HSE06 hybrid DFT run on CuGeON (#26) finished: HSE06 lattice thermal conductivity in the a direction at 300 K from the phonon BTE = 32.42 W/m-K, κL along b at 300 K (BTE, HSE06) = 24.96 W/m-K, HSE06 lattice thermal conductivity κ_lat in the c direction at 300 K from the phonon Boltzmann equation = 27.85 W/m-K, phonon MFP at 50% of cumulative κL at 300 K from the HSE06 Boltzmann transport equation = 97.2 nm, mean phonon thermal conductivity κph at 300 K for isotopically pure material (Boltzmann transport, HSE06) = 29.77 W/m-K, 4-phonon scattering normalised by total scattering for heat-transporting modes at 300 K (phonon Boltzmann equation, HSE06 hybrid DFT) = 11.2 %
HSE06 hybrid DFT run on Ti2VO5 (C2/c) (remark: without scattering by spins, k-mesh untested) finished: HSE06 lattice thermal conductivity in the a direction at 300 K from the phonon BTE = 8.78 W/m-K, κL along b at 300 K (BTE, HSE06) = 8.17 W/m-K, HSE06 lattice thermal conductivity κ_lat in the c direction at 300 K from the phonon Boltzmann equation = 9.97 W/m-K, mean phonon thermal conductivity κph at 300 K for isotopically pure material (Boltzmann transport, HSE06) = 9.02 W/m-K, phonon thermal conductivity in the direction of highest conductivity at 300 K from HSE06 Boltzmann transport calculations = 10.05 W/m-K
HSE06 hybrid DFT run on CaY2Te4 (#10) finished: HSE06 lattice thermal conductivity in the a direction at 300 K from the phonon BTE = 3.28 W/m-K, κL along b at 300 K (BTE, HSE06) = 3.93 W/m-K, HSE06 lattice thermal conductivity κ_lat in the c direction at 300 K from the phonon Boltzmann equation = 2.31 W/m-K, phonon MFP at 50% of cumulative κL at 300 K from the HSE06 Boltzmann transport equation = 23.4 nm, mean phonon thermal conductivity κph at 300 K for isotopically pure material (Boltzmann transport, HSE06) = 3.10 W/m-K, 4-phonon scattering normalised by total scattering for heat-transporting modes at 300 K (phonon Boltzmann equation, HSE06 hybrid DFT) = 7.3 %
HSE06 hybrid DFT run on Zn2OS (#122) finished: HSE06 lattice thermal conductivity in the a direction at 300 K from the phonon BTE = 20.05 W/m-K, κL along b at 300 K (BTE, HSE06) = 20.05 W/m-K, HSE06 lattice thermal conductivity κ_lat in the c direction at 300 K from the phonon Boltzmann equation = 20.96 W/m-K, phonon MFP at 50% of cumulative κL at 300 K from the HSE06 Boltzmann transport equation = 184.1 nm, mean phonon thermal conductivity κph at 300 K for isotopically pure material (Boltzmann transport, HSE06) = 21.37 W/m-K, 4-phonon scattering normalised by total scattering for heat-transporting modes at 300 K (phonon Boltzmann equation, HSE06 hybrid DFT) = 9.8 %
HSE06 hybrid DFT run on NiV2O6 (#2) (remark: without scattering by spins) finished: HSE06 lattice thermal conductivity in the a direction at 300 K from the phonon BTE = 4.61 W/m-K, κL along b at 300 K (BTE, HSE06) = 4.34 W/m-K, HSE06 lattice thermal conductivity κ_lat in the c direction at 300 K from the phonon Boltzmann equation = 4.56 W/m-K, mean phonon thermal conductivity κph at 300 K for isotopically pure material (Boltzmann transport, HSE06) = 4.46 W/m-K, phonon thermal conductivity in the direction of highest conductivity at 300 K from HSE06 Boltzmann transport calculations = 5.52 W/m-K
HSE06 hybrid DFT run on cubic Si3N4 finished: HSE06 lattice thermal conductivity in the a direction at 300 K from the phonon BTE = 135.34 W/m-K, κL along b at 300 K (BTE, HSE06) = 135.34 W/m-K, HSE06 lattice thermal conductivity κ_lat in the c direction at 300 K from the phonon Boltzmann equation = 135.34 W/m-K, phonon MFP at 50% of cumulative κL at 300 K from the HSE06 Boltzmann transport equation = 272.6 nm, mean phonon thermal conductivity κph at 300 K for isotopically pure material (Boltzmann transport, HSE06) = 139.30 W/m-K, 4-phonon scattering normalised by total scattering for heat-transporting modes at 300 K (phonon Boltzmann equation, HSE06 hybrid DFT) = 1.4 %; vs experimental value: Si3N4 (P63/m): thermal conductivity 69 W/(m K) (in the basal plane, 300 K), thermal conductivity 180 W/(m K) (along c, 300 K)
HSE06 hybrid DFT run on GaGeSbO6 (#102) finished: HSE06 lattice thermal conductivity in the a direction at 300 K from the phonon BTE = 24.31 W/m-K, κL along b at 300 K (BTE, HSE06) = 24.31 W/m-K, HSE06 lattice thermal conductivity κ_lat in the c direction at 300 K from the phonon Boltzmann equation = 30.77 W/m-K, phonon MFP at 50% of cumulative κL at 300 K from the HSE06 Boltzmann transport equation = 73.9 nm, mean phonon thermal conductivity κph at 300 K for isotopically pure material (Boltzmann transport, HSE06) = 26.96 W/m-K, 4-phonon scattering normalised by total scattering for heat-transporting modes at 300 K (phonon Boltzmann equation, HSE06 hybrid DFT) = 2.9 %
HSE06 hybrid DFT run on CuInSnSe4 (#82) finished: HSE06 lattice thermal conductivity in the a direction at 300 K from the phonon BTE = 3.71 W/m-K, κL along b at 300 K (BTE, HSE06) = 3.71 W/m-K, HSE06 lattice thermal conductivity κ_lat in the c direction at 300 K from the phonon Boltzmann equation = 5.87 W/m-K, phonon MFP at 50% of cumulative κL at 300 K from the HSE06 Boltzmann transport equation = 89.9 nm, mean phonon thermal conductivity κph at 300 K for isotopically pure material (Boltzmann transport, HSE06) = 4.50 W/m-K, 4-phonon scattering normalised by total scattering for heat-transporting modes at 300 K (phonon Boltzmann equation, HSE06 hybrid DFT) = 15.8 %
HSE06 hybrid DFT run on Y2NS (#166) (remark: without scattering by electrons; metallic, and in good metals electrons carry most of the heat; the lattice part leaves out scattering by electrons, so may be too high) finished: HSE06 lattice thermal conductivity in the a direction at 300 K from the phonon BTE = 17.49 W/m-K, κL along b at 300 K (BTE, HSE06) = 17.49 W/m-K, HSE06 lattice thermal conductivity κ_lat in the c direction at 300 K from the phonon Boltzmann equation = 17.43 W/m-K, mean phonon thermal conductivity κph at 300 K for isotopically pure material (Boltzmann transport, HSE06) = 17.55 W/m-K, phonon thermal conductivity in the direction of highest conductivity at 300 K from HSE06 Boltzmann transport calculations = 17.49 W/m-K
HSE06 hybrid DFT run on KScSi2O6 (C2/c) finished: HSE06 lattice thermal conductivity in the a direction at 300 K from the phonon BTE = 6.64 W/m-K, κL along b at 300 K (BTE, HSE06) = 6.04 W/m-K, HSE06 lattice thermal conductivity κ_lat in the c direction at 300 K from the phonon Boltzmann equation = 9.11 W/m-K, phonon MFP at 50% of cumulative κL at 300 K from the HSE06 Boltzmann transport equation = 29.4 nm, mean phonon thermal conductivity κph at 300 K for isotopically pure material (Boltzmann transport, HSE06) = 7.35 W/m-K, 4-phonon scattering normalised by total scattering for heat-transporting modes at 300 K (phonon Boltzmann equation, HSE06 hybrid DFT) = 7.0 %
HSE06 hybrid DFT run on In4SnO8 (#12) finished: HSE06 lattice thermal conductivity in the a direction at 300 K from the phonon BTE = 5.24 W/m-K, κL along b at 300 K (BTE, HSE06) = 15.31 W/m-K, HSE06 lattice thermal conductivity κ_lat in the c direction at 300 K from the phonon Boltzmann equation = 6.66 W/m-K, phonon MFP at 50% of cumulative κL at 300 K from the HSE06 Boltzmann transport equation = 38.3 nm, mean phonon thermal conductivity κph at 300 K for isotopically pure material (Boltzmann transport, HSE06) = 9.11 W/m-K, 4-phonon scattering normalised by total scattering for heat-transporting modes at 300 K (phonon Boltzmann equation, HSE06 hybrid DFT) = 7.1 %
HSE06 hybrid DFT run on Cu3AsS4 (#31) finished: HSE06 lattice thermal conductivity in the a direction at 300 K from the phonon BTE = 3.57 W/m-K, κL along b at 300 K (BTE, HSE06) = 3.42 W/m-K, HSE06 lattice thermal conductivity κ_lat in the c direction at 300 K from the phonon Boltzmann equation = 4.35 W/m-K, phonon MFP at 50% of cumulative κL at 300 K from the HSE06 Boltzmann transport equation = 93.2 nm, mean phonon thermal conductivity κph at 300 K for isotopically pure material (Boltzmann transport, HSE06) = 3.79 W/m-K, 4-phonon scattering normalised by total scattering for heat-transporting modes at 300 K (phonon Boltzmann equation, HSE06 hybrid DFT) = 13.2 %; vs experimental value: thermal conductivity 3.02 W/(m K) (enargite)
HSE06 hybrid DFT run on GaVF6 (#148) (remark: without scattering by spins) finished: HSE06 lattice thermal conductivity in the a direction at 300 K from the phonon BTE = 6.76 W/m-K, κL along b at 300 K (BTE, HSE06) = 6.76 W/m-K, HSE06 lattice thermal conductivity κ_lat in the c direction at 300 K from the phonon Boltzmann equation = 9.10 W/m-K, mean phonon thermal conductivity κph at 300 K for isotopically pure material (Boltzmann transport, HSE06) = 7.55 W/m-K, phonon thermal conductivity in the direction of highest conductivity at 300 K from HSE06 Boltzmann transport calculations = 9.10 W/m-K
HSE06 hybrid DFT run on ZnGa2O4 spinel finished: HSE06 lattice thermal conductivity in the a direction at 300 K from the phonon BTE = 23.34 W/m-K, κL along b at 300 K (BTE, HSE06) = 23.34 W/m-K, HSE06 lattice thermal conductivity κ_lat in the c direction at 300 K from the phonon Boltzmann equation = 23.34 W/m-K, phonon MFP at 50% of cumulative κL at 300 K from the HSE06 Boltzmann transport equation = 182.0 nm, mean phonon thermal conductivity κph at 300 K for isotopically pure material (Boltzmann transport, HSE06) = 23.70 W/m-K, 4-phonon scattering normalised by total scattering for heat-transporting modes at 300 K (phonon Boltzmann equation, HSE06 hybrid DFT) = 4.2 %; vs experimental value: thermal conductivity 22.9 W/(m K) (single crystal, 295 K, 2-omega method), thermal conductivity 22.1 W/(m K) (spinel, single crystal, 298 K)
HSE06 hybrid DFT run on grattarolaite (Fe3O3(PO4)) (remark: without scattering by spins) finished: HSE06 lattice thermal conductivity in the a direction at 300 K from the phonon BTE = 5.21 W/m-K, κL along b at 300 K (BTE, HSE06) = 5.21 W/m-K, HSE06 lattice thermal conductivity κ_lat in the c direction at 300 K from the phonon Boltzmann equation = 5.21 W/m-K, mean phonon thermal conductivity κph at 300 K for isotopically pure material (Boltzmann transport, HSE06) = 5.22 W/m-K, phonon thermal conductivity in the direction of highest conductivity at 300 K from HSE06 Boltzmann transport calculations = 5.21 W/m-K
HSE06 hybrid DFT run on RbLiSe (P4/nmm) finished: HSE06 lattice thermal conductivity in the a direction at 300 K from the phonon BTE = 2.14 W/m-K, κL along b at 300 K (BTE, HSE06) = 2.14 W/m-K, HSE06 lattice thermal conductivity κ_lat in the c direction at 300 K from the phonon Boltzmann equation = 1.11 W/m-K, phonon MFP at 50% of cumulative κL at 300 K from the HSE06 Boltzmann transport equation = 11.6 nm, mean phonon thermal conductivity κph at 300 K for isotopically pure material (Boltzmann transport, HSE06) = 1.82 W/m-K, 4-phonon scattering normalised by total scattering for heat-transporting modes at 300 K (phonon Boltzmann equation, HSE06 hybrid DFT) = 15.0 %
HSE06 hybrid DFT run on ZnBeO2 (I-42d) finished: HSE06 lattice thermal conductivity in the a direction at 300 K from the phonon BTE = 27.57 W/m-K, κL along b at 300 K (BTE, HSE06) = 27.57 W/m-K, HSE06 lattice thermal conductivity κ_lat in the c direction at 300 K from the phonon Boltzmann equation = 23.82 W/m-K, phonon MFP at 50% of cumulative κL at 300 K from the HSE06 Boltzmann transport equation = 160.8 nm, mean phonon thermal conductivity κph at 300 K for isotopically pure material (Boltzmann transport, HSE06) = 27.78 W/m-K, 4-phonon scattering normalised by total scattering for heat-transporting modes at 300 K (phonon Boltzmann equation, HSE06 hybrid DFT) = 4.0 %
HSE06 hybrid DFT run on Ag2GaBSe4 (#82) finished: HSE06 lattice thermal conductivity in the a direction at 300 K from the phonon BTE = 0.94 W/m-K, κL along b at 300 K (BTE, HSE06) = 0.94 W/m-K, HSE06 lattice thermal conductivity κ_lat in the c direction at 300 K from the phonon Boltzmann equation = 0.74 W/m-K, phonon MFP at 50% of cumulative κL at 300 K from the HSE06 Boltzmann transport equation = 11.7 nm, mean phonon thermal conductivity κph at 300 K for isotopically pure material (Boltzmann transport, HSE06) = 0.88 W/m-K, 4-phonon scattering normalised by total scattering for heat-transporting modes at 300 K (phonon Boltzmann equation, HSE06 hybrid DFT) = 25.0 %
HSE06 hybrid DFT run on Sr3MnTi2O9 (#164) (remark: without scattering by spins) finished: HSE06 lattice thermal conductivity in the a direction at 300 K from the phonon BTE = 7.37 W/m-K, κL along b at 300 K (BTE, HSE06) = 7.37 W/m-K, HSE06 lattice thermal conductivity κ_lat in the c direction at 300 K from the phonon Boltzmann equation = 7.39 W/m-K, mean phonon thermal conductivity κph at 300 K for isotopically pure material (Boltzmann transport, HSE06) = 7.39 W/m-K, phonon thermal conductivity in the direction of highest conductivity at 300 K from HSE06 Boltzmann transport calculations = 7.39 W/m-K
HSE06 hybrid DFT run on MoO(PO4) (#9) (remark: without scattering by spins) finished: HSE06 lattice thermal conductivity in the a direction at 300 K from the phonon BTE = 6.61 W/m-K, κL along b at 300 K (BTE, HSE06) = 2.98 W/m-K, HSE06 lattice thermal conductivity κ_lat in the c direction at 300 K from the phonon Boltzmann equation = 5.62 W/m-K, mean phonon thermal conductivity κph at 300 K for isotopically pure material (Boltzmann transport, HSE06) = 4.48 W/m-K, phonon thermal conductivity in the direction of highest conductivity at 300 K from HSE06 Boltzmann transport calculations = 7.31 W/m-K
HSE06 hybrid DFT run on PtSeO4 (C2/c) finished: HSE06 lattice thermal conductivity in the a direction at 300 K from the phonon BTE = 9.01 W/m-K, κL along b at 300 K (BTE, HSE06) = 5.83 W/m-K, HSE06 lattice thermal conductivity κ_lat in the c direction at 300 K from the phonon Boltzmann equation = 8.54 W/m-K, phonon MFP at 50% of cumulative κL at 300 K from the HSE06 Boltzmann transport equation = 43.4 nm, mean phonon thermal conductivity κph at 300 K for isotopically pure material (Boltzmann transport, HSE06) = 7.75 W/m-K, 4-phonon scattering normalised by total scattering for heat-transporting modes at 300 K (phonon Boltzmann equation, HSE06 hybrid DFT) = 27.0 %
HSE06 hybrid DFT run on half-Heusler LiAlSi finished: HSE06 lattice thermal conductivity in the a direction at 300 K from the phonon BTE = 19.84 W/m-K, κL along b at 300 K (BTE, HSE06) = 19.84 W/m-K, HSE06 lattice thermal conductivity κ_lat in the c direction at 300 K from the phonon Boltzmann equation = 19.84 W/m-K, phonon MFP at 50% of cumulative κL at 300 K from the HSE06 Boltzmann transport equation = 37.3 nm, mean phonon thermal conductivity κph at 300 K for isotopically pure material (Boltzmann transport, HSE06) = 20.36 W/m-K, 4ph share of heat-carrying phonon scattering at T = 300 K in HSE06 = 5.07 %
HSE06 hybrid DFT run on ordered Mg0.5Zn0.5SiP2 (#82) finished: HSE06 lattice thermal conductivity in the a direction at 300 K from the phonon BTE = 19.54 W/m-K, κL along b at 300 K (BTE, HSE06) = 19.54 W/m-K, HSE06 lattice thermal conductivity κ_lat in the c direction at 300 K from the phonon Boltzmann equation = 19.58 W/m-K, phonon MFP at 50% of cumulative κL at 300 K from the HSE06 Boltzmann transport equation = 330.1 nm, mean phonon thermal conductivity κph at 300 K for isotopically pure material (Boltzmann transport, HSE06) = 20.19 W/m-K, 4-phonon scattering normalised by total scattering for heat-transporting modes at 300 K (phonon Boltzmann equation, HSE06 hybrid DFT) = 5.6 %
HSE06 hybrid DFT run on ScAlCO (#186) finished: HSE06 lattice thermal conductivity in the a direction at 300 K from the phonon BTE = 28.51 W/m-K, κL along b at 300 K (BTE, HSE06) = 28.51 W/m-K, HSE06 lattice thermal conductivity κ_lat in the c direction at 300 K from the phonon Boltzmann equation = 24.75 W/m-K, phonon MFP at 50% of cumulative κL at 300 K from the HSE06 Boltzmann transport equation = 54.3 nm, mean phonon thermal conductivity κph at 300 K for isotopically pure material (Boltzmann transport, HSE06) = 27.29 W/m-K, 4-phonon scattering normalised by total scattering for heat-transporting modes at 300 K (phonon Boltzmann equation, HSE06 hybrid DFT) = 3.4 %